DFT results

DFT-PBEsol predicts that FeB-type YNi [Pnma, no. 62] (-1.6% biaxial strain in the (001) plane) has a unit-cell parameter a of 6.921 angstrom, a b-axis lattice constant of 4.009 angstrom, a unit-cell parameter c of 5.503 angstrom, a volumetric mass density of 6.421 g/cm3, an average distance from each atom to its closest neighbor of 2.642 angstrom and a shortest Y–neighbor distance in the first coordination shell of 2.807 angstrom. As measured, YNi (Pnma) has a = 7.12 Å (single crystal, single-crystal rotation and Weissenberg X-ray photographs, on the paper's own axes).
DFT-PBEsol gives MnPtNi6 [P4/mmm, no. 123] (+1% uniaxial strain along [110]) a unit-cell parameter a of 3.572 angstrom, a unit-cell parameter c of 7.073 angstrom, a volumetric mass density of 11.08 g/cm3, an average distance from each atom to its closest neighbor of 2.485 angstrom, a shortest Ni–neighbor distance in the first coordination shell of 2.476 angstrom and a longest Ni–X distance (X = first-shell neighbor) of 2.552 angstrom.
DFT-PBE gives TiV2Ni9 [R-3m, no. 166] a unit-cell parameter a of 5.027 angstrom and a unit-cell parameter c of 18.67 angstrom.
DFT-PBEsol predicts that AgYO2 [P63/mmc, no. 194] (-1% biaxial strain in the (11-20) plane) has a unit-cell parameter a of 3.470 angstrom, a unit-cell parameter c of 12.12 angstrom, a volumetric mass density of 5.955 g/cm3, an average distance from each atom to its closest neighbor of 2.074 angstrom, a shortest Y–neighbor distance in the first coordination shell of 2.245 angstrom and a longest Y–X distance (X = first-shell neighbor) of 2.258 angstrom.
DFT (LDA) predicts that a sheet of SnBiSbTe4 has a unit-cell parameter a of 4.283 angstrom, an average distance from each atom to its closest neighbor of 3.028 angstrom and a thickness d from the bottommost to the topmost atom of 11.01 angstrom.
PBE+U gives Mg3FeCr8O16 [Cm, no. 8] a unit-cell parameter a of 10.35 angstrom, a b-axis lattice constant of 6.027 angstrom, a unit-cell parameter c of 10.36 angstrom and a β (conventional cell) of 108.8 degrees.
PBE+D3(BJ) gives ordered MoSe0.25Te1.75 [Pm, no. 6] (+1% uniaxial strain along [100]) a unit-cell parameter a of 6.376 angstrom, a b-axis lattice constant of 3.412 angstrom, a unit-cell parameter c of 13.13 angstrom, a volumetric mass density of 7.932 g/cm3, an average distance from each atom to its closest neighbor of 2.677 angstrom and a shortest Se–neighbor distance in the first coordination shell of 2.516 angstrom.
DFT-PBE gives TiSiC2 [P63mc, no. 186] a unit-cell parameter a of 3.237 angstrom, a unit-cell parameter c of 10.41 angstrom, a volumetric mass density of 3.514 g/cm3, an average distance from each atom to its closest neighbor of 1.925 angstrom, a shortest Ti–neighbor distance in the first coordination shell of 1.984 angstrom and a longest Ti–X distance (X = first-shell neighbor) of 2.122 angstrom.
DFT-PBEsol gives stannite Cu2ZnSnSe4 a unit-cell parameter a of 5.665 angstrom, a unit-cell parameter c of 11.33 angstrom, a volumetric mass density of 5.727 g/cm3, an average distance from each atom to its closest neighbor of 2.422 angstrom, a shortest Se–neighbor distance in the first coordination shell of 2.387 angstrom and a longest Se–X distance (X = first-shell neighbor) of 2.590 angstrom. Experiment gives it a = 5.696, c = 11.385 Å and a density of 5.67 g/cm³ (stannite, 298 K).
DFT-PBEsol predicts that Al3As2Sb [Imm2, no. 44] (+2% uniaxial strain along [010]) has a unit-cell parameter a of 4.132 angstrom, a b-axis lattice constant of 12.64 angstrom, a unit-cell parameter c of 5.775 angstrom, a volumetric mass density of 3.882 g/cm3, an average distance from each atom to its closest neighbor of 2.503 angstrom and a shortest As–neighbor distance in the first coordination shell of 2.476 angstrom.
DFT-PBE gives HfSnO4 [Cmmm] (-0.5% uniaxial strain along [010]) a unit-cell parameter a of 6.844 angstrom, a b-axis lattice constant of 6.863 angstrom, a unit-cell parameter c of 3.228 angstrom, a volumetric mass density of 7.912 g/cm3, an average distance from each atom to its closest neighbor of 2.091 angstrom and a shortest O–neighbor distance in the first coordination shell of 2.088 angstrom.
PBE+U gives KGdSiS4 [P21/m, no. 11] a unit-cell parameter a of 6.471 angstrom, a b-axis lattice constant of 6.627 angstrom, a unit-cell parameter c of 8.752 angstrom and a β (conventional cell) of 107.1 degrees.